Computed values

| formula | symmetry | functional | mean atomic volume [A^3/atom] | measured |
|---|---|---|---|---|
| SrB4O7 | Pmn21 | MACE-MPA-0 (a learned potential that was trained on PBE), at its own relaxed structure and not DFT's | 8.7 | volume = 8.42 Å³/atom (diffraction) |
| rock-salt LaS | Fm-3m | PBEsol | 24.4 | volume = 25.08 Å³/atom (diffraction) |
| face-centered tetragonal In | - | r²SCAN+rVV10 | 25.6 | volume = 25.49 Å³/atom (diffraction) |
| NaTl-type LiAl | - | rev-vdW-DF2 | 15.9 | - |
| CoCO3 | R-3c | vdW-DF3-opt2 | 9.2 | volume = 9.37 Å³/atom (diffraction) |
| Yb | Fm-3m | vdW-DF2 | 36.6 | Yb (P63/mmc): volume = 41.63 Å³/atom (diffraction) |
| CoP3 skutterudite | - | HSEsol | 13.7 | volume = 14.33 Å³/atom (diffraction) |
| CsSbS2 | P21/c | HSE06 | 34.4 | volume = 32.64 Å³/atom (diffraction) |
| L21-Ni2TiAl | - | HSE06+D3 | 11.9 | - |
| Na2O2 | P-62m | vdW-DF2 | 12.8 | volume = 12.40 Å³/atom (diffraction) |
| LiAl(PO4)(OH) | P-1 | r²SCAN+D4 | 8.8 | volume = 8.90 Å³/atom (diffraction) |
| NaBrO3 | P213 | vdW-DF2 | 15.7 | volume = 15.09 Å³/atom (diffraction) |
| Na2ZnSn2S6 | Fdd2 | RPBE | 28.4 | volume = 25.28 Å³/atom (293 K, diffraction) |
| BiTaO4 | Pnna | r2SCAN | 13.9 | volume = 13.72 Å³/atom (diffraction) |
| zinc-blende GaP | F-43m | r²SCAN+D4 | 20.0 | volume = 20.24 Å³/atom (diffraction) |
| Cr2GeC MAX phase | P63/mmc | r2SCAN | 11.9 | - |
| InF3 | R-3c | SCAN | 14.5 | volume = 15.19 Å³/atom (diffraction) |
| Ba2YInTe5 | Cmc21 | r²SCAN+D3 | 36.3 | volume = 35.49 Å³/atom (153 K, diffraction) |
| B1 NaBr | - | optB88-vdW | 26.3 | volume = 26.65 Å³/atom (305 K, diffraction) |
| cubic Laves phase NdIr2 | - | PBE | 19.0 | volume = 18.33 Å³/atom (diffraction) |
| C15 YRh2 | - | LAK | 18.5 | volume = 17.56 Å³/atom (diffraction) |
| Si-wadeite (K2Si4O9) | - | PBE | 12.5 | volume = 12.00 Å³/atom (diffraction) |
| NaIn(TeO3)2 | Pbca | HSE06 | 15.2 | volume = 14.96 Å³/atom (298 K, diffraction) |
| NdPt2 | Fd-3m | r²SCAN-L | 19.8 | volume = 18.98 Å³/atom (diffraction) |